crystal, space group, system, measured, theory, result
CdIn7Se8, Pm, middle pair, -, r2SCAN+D3(BJ), interaction energy of the pair (negative for attraction) 0.141 eV
Si₁₁C, P4̄m2, "neutral point defect Cuᵢ, 48 atoms/cell", -, HSE06, density of states within about 0.4 eV of the Fermi level 0.096 states/eV per atom
Zr₈N₃O₂, C2/m, "(110)-oriented surface, film 11.0 angstroms in thickness", -, HSE06, density of states within about 0.2 eV of the Fermi level 0.401 states/eV per atom
KTlO₂, R3̄m, "(112̄0)-oriented surface, film 3.4 angstroms in thickness", -, HSE06, surface energy 0.4 J/m2
Rb₃K₂CuAsP, R3m, -, -, r2SCAN+D4+SOC, volume 31 Å³/atom
HfSnO4, I41/amd, -, -, r²SCAN, volume 13 Å³/atom
Co₃Ni₂, R3̄m, -, -, r2SCAN-L, density of states within about 0.2 eV of the Fermi level 1.063 states/eV per atom; spin polarisation near the Fermi level -72.98 %; largest spin moment on one atom 1.701 μB
MnWN2, P63/mmc, "Cr substituting for W, 1 in 8", -, PBEsol, substitution energy -0.3 eV
Ba₂Zn₄Ga₃Ge, C222, "neutral point defect Ga_Zn (site 1 of 3), 30 atoms/cell", -, HSE03, density of states within about 0.4 eV of the Fermi level 0.364 states/eV per atom
AgAlS₂, P3m1, -, volume = 18.14 Å³/atom (diffraction), PET-OMAD-S (machine-learned potential), volume 18 Å³/atom
Sr2NiZn2P3, P63/mmc, -, -, PBEsol+DMFT, largest lasting moment of a d shell in the paramagnet 0.236 μB; largest instantaneous moment of a d shell 0.971 μB
BaCoSi, P4/nmm, -, -, r2SCAN+rVV10, density of states within about 0.2 eV of the Fermi level 0.494 states/eV per atom; spin polarisation near the Fermi level -35.25 %; largest spin moment on one atom 0.047 μB
LaPd₂GeSb, P4/nmm, -, -, PET-OMat-S (machine-learned potential), shear modulus (Hill average) 29.89 GPa; Young's modulus (Hill average) 81.34 GPa; elastic constant C11 136.8 GPa; elastic constant C12 65.06 GPa; elastic constant C13 82.76 GPa; elastic constant C33 143.4 GPa
L12 TaRh₃, -, -, -, PBEsol, density of states within about 0.4 eV of the Fermi level 0.612 states/eV per atom
MnPt₂Ni₉, -, "thin film exposing the (0001) face, ~12 Å thick ({111} of the parent cubic lattice), outermost Ni replaced by Co", -, HSE06, magnetic moment 1.3 μB/atom
CrPS₃Te, C2/m, -, -, rVV10, shear modulus (Hill average) 16.14 GPa; Young's modulus (Hill average) 40.78 GPa; largest spin moment on one atom 2.729 μB; Poisson's ratio (Hill average) 0.264
CaIn2PbBr6, R3, "neutral In vacancy (site 2 of 2), 30-atom cell", -, r²SCAN, mean outward shift of the defect site's first shell of neighbours 0.045 Å; largest shift of a host atom 0.521 Å
ordered Cd₀.₂₅Zn₀.₇₅Se₀.₅Te₀.₅, Cm, "(010)-oriented surface, film 10.5 angstroms in thickness", -, HISS, electron affinity 3.5 eV
cubic spinel CdIn₂O₄, -, -, -, r²SCAN, calculated widest gap near the Fermi level 1.578 eV; calculated gap between filled and empty levels 1.578 eV
Zr₂CrWTa₄C₈, P1̄, -, -, HSEsol, density of states within about 0.4 eV of the Fermi level 0.241 states/eV per atom; spin polarisation near the Fermi level -6.06 %; largest spin moment on one atom 2.578 μB
ordered Mg₀.₈Cd₀.₂Te, R3m, "(112̄0)-oriented surface, film 9.1 angstroms in thickness", -, HSE06, calculated band gap 3.0 eV
ScPd₅Zn₄, P4/mmm, "(110)-oriented surface, film 4.5 angstroms in thickness", -, HSE06, work function 4.1 eV
Rb₂OsF₂Cl₄, C2/m, "neutral point defect Os_Rb, 36 atoms/cell", -, TPSSh, calculated gap between filled and empty levels 0.664 eV; net spin moment of the cell 7 μB; largest spin moment on one atom 1.583 μB
Sc₂FeIn, P4/mmm, -, -, LDA, density of states within about 0.2 eV of the Fermi level 0.435 states/eV per atom; mean Fermi velocity 4.197 10⁵ m/s